At the optB86b-vdW level, orthopyroxene-type manganese metagermanate shows a volume of 12 Å³/atom. Experiment gives MnGeO3 (Pbca) a volume of 12.20 Å³/atom (diffraction).
At the PBE+D3 level, orthorhombic lanthanum gallate [Pnma, no. 62] shows a volume of 12 Å³/atom. As measured, LaGaO3 (Pnma) has a volume of 11.78 Å³/atom (diffraction).
At the vdW-DF-cx level, gray antimony (Sb) shows a volume of 30 Å³/atom. Measurements on it find a volume of 30.21 Å³/atom (299 K, diffraction).
According to DFT-PBE, B3KO9Zn4 [P2/c, no. 13] has a volume of 13 Å³/atom. In experiments on it, the volume is 12.70 Å³/atom (diffraction).
At the HSEsol level, tolbachite (CuCl2) [C2/m] shows a volume of 23 Å³/atom. When CuCl2 (C2/m) is measured, the volume is 21.92 Å³/atom (diffraction).
According to rVV10, Ba2InTe5Y [Cmc21, no. 36] has a volume of 37 Å³/atom. Measurements on it find a volume of 35.49 Å³/atom (153 K, diffraction).
At the r2SCAN+D4 level, ThMn12-type titanium beryllide shows a volume of 8 Å³/atom.
According to MS2, Sc5Pb3 [P63/mcm] has a volume of 24 Å³/atom. Measurements on Sc5Pb3 (P63/mcm) find a volume of 23.90 Å³/atom (diffraction).
At the optB88-vdW level, orthorhombic bixbyite manganese(III) oxide shows a volume of 11 Å³/atom. In the lab, it shows a volume of 10.43 Å³/atom (diffraction).
According to PET-OMATPES (a learned potential that was trained on r2SCAN), at its own relaxed structure and not DFT's, rutile osmium dioxide has a volume of 11 Å³/atom. Experimentally, it has a volume of 10.75 Å³/atom (diffraction).
At the optB88-vdW level, mercuric chloride [Pnma, no. 62] shows a volume of 27 Å³/atom. In experiments on it, the volume is 27.37 Å³/atom (diffraction).
According to RPBE, α-lithium zinc phosphate has a volume of 13 Å³/atom. When it is measured, the volume is 11.97 Å³/atom (diffraction).
At the DFT-PBE level, 3R-silver indium oxide shows a volume of 15 Å³/atom. When AgInO2 (R-3m) is measured, the volume is 14.63 Å³/atom (diffraction).
At the PET-OMat (a learned potential that was trained on PBE), at its own relaxed structure and not DFT's level, claudetite (arsenic trioxide) [P21/c, no. 14] shows a volume of 19 Å³/atom. Experiment gives it a volume of 16.56 Å³/atom (diffraction).
According to vdW-DF2, CdGeLi2S4 [Pmn21, no. 31] has a volume of 23 Å³/atom. Experiment gives it a volume of 21.10 Å³/atom (296 K, diffraction).
According to B3LYP, CeS [Fm-3m] has a volume of 25 Å³/atom. When it is measured, the volume is 24.11 Å³/atom (diffraction).
At the rev-vdW-DF2 level, Ba3O15Sr2Ti5 [C2/m, no. 12] shows a volume of 12 Å³/atom.
At the MS2 level, double perovskite tricalcium tungstate shows a volume of 13 Å³/atom. As measured, it has a volume of 12.91 Å³/atom (diffraction).
According to HSE06+D3, delafossite copper aluminum oxide [R-3m, no. 166] has a volume of 10 Å³/atom. When it is measured, the volume is 10.04 Å³/atom (diffraction).
At the AM05 level, α-gadolinium shows a volume of 31 Å³/atom. Experiment gives Gd (P63/mmc) a volume of 33.05 Å³/atom (106 K, diffraction).
According to DFT-PBE, B33 HfPt [Cmcm, no. 63] has a volume of 19 Å³/atom. Experiment gives HfPt (Pm-3m) a volume of 16.85 Å³/atom (diffraction).
According to rVV10, thallium vanadium sulfide [I-43m, no. 217] has a volume of 28 Å³/atom. In the lab, Tl3VS4 (I-43m) shows a volume of 26.41 Å³/atom (diffraction).
At the r2SCAN+rVV10 level, cubic spinel cadmium chromite shows a volume of 11 Å³/atom. As measured, it has a volume of 11.34 Å³/atom (diffraction).
According to PBE+D3, CdCs2Ge3Se8 [P212121, no. 19] has a volume of 31 Å³/atom. When CdCs2Ge3Se8 (P212121) is measured, the volume is 31.10 Å³/atom (293 K, diffraction).